PrZnSbO (P4/nmm): calculated and measured properties

Lattice constant c: calculated: PBEsol 9.454 Å; LDA 9.289 Å | experiment: 9.451 Å (powder, 293 K, X-ray diffraction); 9.467 Å (293 K, Guinier powder X-ray diffraction)
Lattice constant a: calculated: PBEsol 4.08 Å; LDA 4.05 Å | experiment: 4.176 Å (powder, 293 K, X-ray diffraction)